Simulation summary

| crystal | space group | system | functional | remark | result | measured |
|---|---|---|---|---|---|---|
| L10 CoNi | P4/mmm, No. 123 | - | SevenNet-0 (machine-learned potential) | - | volume 11 Å^3/atom | - |
| InAlS₃ | Cm, No. 8 | ε = -3% along [010], all other strain components zero | TASK | - | effective mass of electrons 0.40 m_e | - |
| ZnO | - | under 20 GPa | DFT-PBE | - | frequency of the lowest Γ-point optical mode (negative values denote imaginary frequencies) 67.42 cm^-1 | - |
| PrAlSn | I4₁md, No. 109 | +1.5% equibiaxial strain in (001) | SevenNet-0 (machine-learned potential) | - | strain energy E_s 2.155 meV per atom; mean in-plane stress (negative in compression) 0.855 GPa | - |
| ordered AlAs₀.₅Sb₀.₅ | R3m, No. 160 | +1.2% [0001]/[11̄00] shear strain | DFT-PBEsol | - | calculated smallest direct gap 0.407 eV | - |
| ordered MgCl₁.₅Br₀.₅ | P3m1, No. 156 | - | DFT (LDA) | - | effective mass of electrons 0.33 m_e | - |
| ordered Ge₀.₅Si₀.₅O₂ | C2/m, No. 12 | under 3 GPa | DFT-PBEsol | - | maximum distance from O to its first-shell neighbors 1.916 angstrom; volume change -1.143 % | - |
| HgSnSiO | R3m, No. 160 | - | DFT-PBE | - | near-Fermi-level density of states (DOS, window half-width ≈ 0.2 eV) 0.135 states/eV per atom | - |
| B1 PbTe | - | - | GFN1-xTB (tight binding) | - | bulk modulus 96 GPa | bulk modulus 41.1 GPa (NaCl type, single crystal, 298 K, ultrasonic) |
| γ-Si₃N₄ | - | - | PBE+D3(BJ) | - | volume 8 Å^3/atom | Si3N4 (P63/m): volume 10.39 Å³/atom (200 K, diffraction) |
| Pd2Ge | P63/mmc | - | DFT-PBE | - | near-Fermi-level density of states (DOS, window half-width ≈ 0.2 eV) 0.597 states/eV per atom | - |
| Hf₂ZrSe₃Te₃ | P3m1, No. 156 | - | DFT-PBEsol | - | calculated band-gap energy 0.0 eV | - |
| Al4PAs3 | Amm2 | - | DFT-PBEsol | - | calculated band-gap energy 1.2 eV | - |
| AuAgIn₈ | C222, No. 21 | - | DFT-PBEsol | doubtful: the k-mesh, or the interpolation on it, may be too coarse | near-Fermi-level density of states (DOS, window half-width ≈ 0.2 eV) 0.380 states/eV per atom | - |
| Zr3Ti2N5 | C2/m | -4.5% biaxial strain in the (100) plane, other dimensions held | rev-vdW-DF2 | - | near-Fermi-level density of states (DOS, window half-width ≈ 0.2 eV) 0.353 states/eV per atom | - |
| ordered W₀.₅Mo₀.₅O₂ | P6̄m2, No. 187 | -1% equibiaxial strain in (0001) | PBE+D3(BJ) | - | calculated smallest direct gap 1.336 eV | - |
| KLaHfTiO₆ | F4̄3m, No. 216 | under 4 GPa | DFT-PBEsol | - | volume 12 Å^3/atom | - |
| Ta₂VNbO₁₀ | Amm2, No. 38 | under 10 GPa | DFT-PBE | - | maximum distance from Ta to its first-shell neighbors 2.004 angstrom; volume change -10.75 % | - |
| FeNbSe₄ | P6̄m2, No. 187 | - | DFT (r2SCAN) | doubtful: it includes the strain energy of another functional's geometry | enthalpy of formation -0.6 eV/atom | - |
| ordered GaP₀.₅Sb₀.₅ | P4̄m2, No. 115 | fixed In₂PSb cell | MACE-MPA-0 (machine-learned potential) | - | polycrystalline shear modulus in the Voigt-Reuss-Hill approximation 23.11 GPa; Young's modulus E in the Hill approximation 47.02 GPa; C11 47.06 GPa; C12 -4.73 GPa; C13 5.87 GPa; C33 37.95 GPa | - |
| ordered In₀.₇₅Ga₀.₂₅S | P3m1, No. 156 | - | PBE+D3(BJ) | - | effective mass of electrons 0.15 m_e | - |
| Pt₆GeSi₂ | P6̄2m, No. 189 | - | PET-OMAD-S (machine-learned potential) | - | enthalpy of formation -0.6 eV/atom | - |
| Be₂InN₂Cl | P6̄m2, No. 187 | - | MS2 | - | effective mass of electrons 0.29 m_e | - |
| AgCu₃O₂ | Cmce, No. 64 | -2% equibiaxial strain in (001) | r²SCAN+D3(BJ) | - | directional harmonic mean hole mass ⟨1/m_h*⟩⁻¹ 0.530 m_e | - |
| AlInO3 | R3c | - | DFT-PBEsol | - | directional harmonic mean hole mass ⟨1/m_h*⟩⁻¹ 2.700 m_e; polycrystalline shear modulus in the Voigt-Reuss-Hill approximation 101.8 GPa; Young's modulus E in the Hill approximation 257.2 GPa; C11 375.9 GPa; C12 155.3 GPa | - |
| MgCdHF3 | Cmcm | at 12 GPa | PBE0@PBE | - | calculated band-gap energy 7.2 eV | - |
| Li5Cl4Br | I4/mmm | - | HSE03 | - | calculated smallest direct gap 7.156 eV | - |
| MoGeSi | I4mm, No. 107 | +2% equibiaxial strain in (001) | DFT-PBEsol | - | perpendicular strain ε_⊥ along the (001) normal -0.782 % | - |
| ScTaO₄ | Pnc2, No. 30 | - | r²SCAN+rVV10 | - | frequency of the lowest Γ-point optical mode (negative values denote imaginary frequencies) 138.7 cm^-1 | - |
| RbGaH4 | I-4m2 | - | HSE06@PBE | - | calculated smallest direct gap 4.944 eV | - |
| Al2B4N5Sb | Amm2 | - | DFT (LDA) | - | calculated smallest direct gap 0.572 eV | - |
| AuTlAsCl | P3m1 | - | rev-vdW-DF2 | doubtful | average v_F 3.062 10⁵ m/s | - |